According to r2SCAN, substitutional K on the Sr site (K$_{Sr}$) in cubic perovskite SrSiO$_3$ (1 in 8) has a calculated largest E$_g$ near the Fermi energy of 3.800 eV and a calculated electronic gap between occupied and empty levels of 0.000 eV. At the HSE06 level, rubidium phosphide (Rb$_2$P$_3$) in Fmmm shows a calculated largest E$_g$ near the Fermi energy of 1.367 eV and a calculated electronic gap between occupied and empty levels of 1.367 eV. According to LAK, cesium barium thorium sulfide (Cs$_2$BaThS$_4$) in P2/m has a calculated largest E$_g$ near the Fermi energy of 2.630 eV and a calculated electronic gap between occupied and empty levels of 2.630 eV. At the r²SCAN+rVV10 level, substitutional In on the Al site (In$_{Al}$) in silver copper aluminum sulfide (AgCuAl$_2$S$_4$) in I$\bar{4}$2m (1 in 8) shows a calculated largest E$_g$ near the Fermi energy of 1.475 eV and a calculated electronic gap between occupied and empty levels of 1.475 eV. At the HSE06 level, substitutional Lu on the Y site (Lu$_{Y}$) in Ba$_2$YB$_2$O$_6$Cl in P2$_1$/m (1 in 4) shows a calculated largest E$_g$ near the Fermi energy of 5.826 eV and a calculated electronic gap between occupied and empty levels of 5.826 eV. At the SCAN level, scandium aluminum nitride (Sc$_5$AlN$_6$) in Pmmm shows a calculated largest E$_g$ near the Fermi energy of 0.531 eV and a calculated electronic gap between occupied and empty levels of 0.531 eV. At the PBEsol level, neutral antisite As on the In sublattice (As$_{In}$) (site 3 of 3) in In$_6$N$_5$As in P31m (36-atom cell) shows a calculated largest E$_g$ near the Fermi energy of 0.249 eV and a calculated electronic gap between occupied and empty levels of 0.249 eV. At the HSE06 level, Sn$_3$GeSi$_6$ in Cm shows a calculated largest E$_g$ near the Fermi energy of 0.677 eV and a calculated electronic gap between occupied and empty levels of 0.677 eV. According to HSE06, Si substituting for Ni in 2H-BaNiO3 in P63/mmc (1 in 6) has a calculated largest E$_g$ near the Fermi energy of 3.252 eV and a calculated electronic gap between occupied and empty levels of 3.252 eV. According to PBEsol, a neutral Rb-site vacancy (V$_{Rb}$) in rubidium lithium zirconium telluride (Rb$_2$Li$_2$ZrTe$_4$) in C2 (36-atom cell) has a calculated largest E$_g$ near the Fermi energy of 1.543 eV and a calculated electronic gap between occupied and empty levels of 0.000 eV. At the DD-RSH-CAM level, strontium thallium tin chloride (SrTl$_2$SnCl$_6$) in R3 shows a calculated largest E$_g$ near the Fermi energy of 5.493 eV and a calculated electronic gap between occupied and empty levels of 5.493 eV. At the DD-RSH-CAM level, CuAlI4 in I-4 shows a calculated largest E$_g$ near the Fermi energy of 5.358 eV and a calculated electronic gap between occupied and empty levels of 5.358 eV. At the PBE0-1/3 level, a neutral O-site vacancy (V$_{O}$) (2-fold site) in lithium calcium rhenium oxide (LiCa$_2$ReO$_6$) in C2/m (40-atom cell) shows a calculated largest E$_g$ near the Fermi energy of 1.867 eV, a calculated electronic gap between occupied and empty levels of 0.995 eV, a total spin magnetic moment of the cell of 2 μ_B and a maximum spin magnetic moment on a single atom of 0.461 μ_B. At the r²SCAN+D3(BJ)-ATM level, Ra2YOsO6 in Fm-3m (remark: not the ground state) shows a calculated largest E$_g$ near the Fermi energy of 0.652 eV and a calculated electronic gap between occupied and empty levels of 0.652 eV. According to HSE06, substitutional vanadium on the Sr site in rock-salt SrO in Fm$\bar{3}$m (1 in 16) (remark: doubtful) has a calculated largest E$_g$ near the Fermi energy of 2.622 eV. Experiment gives undoped SrO (Fm-3m) a band gap of 5.7 eV. At the HISS+SOC level, TiS2 in I41/amd shows a calculated largest E$_g$ near the Fermi energy of 0.529 eV and a calculated electronic gap between occupied and empty levels of 0.529 eV. As measured, TiS2 (C6 (CdI2 type), P-3m1) has an optical gap of 0.7 eV (298 K, near-stoichiometric, slightly Ti-rich). At the GW (G₀W₀@r²SCAN) level, substitutional P on the N site (P$_{N}$) (site 2 of 7) in yttrium scandium aluminum nitride (YSc$_5$AlN$_7$) in Cm (1 in 14) shows a calculated largest E$_g$ near the Fermi energy of 1.110 eV and a calculated electronic gap between occupied and empty levels of 1.110 eV. At the HSE06 level, the neutral Bi self-interstitial (Bi$_{i}$) in PbBi$_2$Po$_4$ in R$\bar{3}$m (28-atom cell) shows a calculated largest E$_g$ near the Fermi energy of 0.238 eV and a calculated electronic gap between occupied and empty levels of 0.000 eV. At the HSE12 level, gallium aluminum antimonide (Ga$_2$AlSb$_3$) in Cmc2$_1$ shows a calculated largest E$_g$ near the Fermi energy of 1.217 eV and a calculated electronic gap between occupied and empty levels of 1.217 eV. At the B3LYP level, substitutional Cr on the In site (Cr$_{In}$) in indium niobium oxide (InNbO$_4$) in P2/c (1 in 4) shows a calculated largest E$_g$ near the Fermi energy of 4.371 eV, a calculated electronic gap between occupied and empty levels of 4.371 eV, a total spin magnetic moment of the cell of 3 μ_B and a maximum spin magnetic moment on a single atom of 2.618 μ_B. At the HSE06 level, a neutral O vacancy (next to 1 Si and 2 Sn) in HfSn2SiO8 in Immm (24-atom cell) shows a calculated largest E$_g$ near the Fermi energy of 2.357 eV and a calculated electronic gap between occupied and empty levels of 2.357 eV. According to HSE06, Sb substituting for Si in Ag2CdSiS4 in Pmn21 (1 in 4) (remark: doubtful) has a calculated largest E$_g$ near the Fermi energy of 0.702 eV. Experimentally, undoped Ag2CdSiS4 (Pmn21) has a band gap of 2.56 eV (powder, diffuse reflectance). At the r²SCAN+D3(BJ)-ATM level, substitutional C on the N site (C$_{N}$) (site 5 of 5) in scandium indium gallium nitride (Sc$_3$In$_3$Ga$_2$N$_8$) in C2/m (1 in 24) shows a calculated largest E$_g$ near the Fermi energy of 0.981 eV and a calculated electronic gap between occupied and empty levels of 0.479 eV. According to HSE06, a neutral Cd-site vacancy (V$_{Cd}$) (site 6 of 6) in Cd$_6$SSe$_2$Te$_3$ in Cm (36-atom cell) (remark: doubtful: the run may have ended in a false, metastable or unconverged electronic or spin state) has a calculated largest E$_g$ near the Fermi energy of 1.391 eV and a calculated electronic gap between occupied and empty levels of 0.000 eV.